Computed values

Formula & Symmetry & experimental value & Functional & Volume [Å³ per atom] \\
\hline
AlN (aluminum nitride) & Fm$\bar{3}$m & AlN (P63mc): volume = 10.43 Å³/atom (diffraction) & MEAM (force field) & 8.6 \\
Rh3CuAl2 & P4/mmm & - & MACE-MPA-0 (machine-learned potential) & 13.4 \\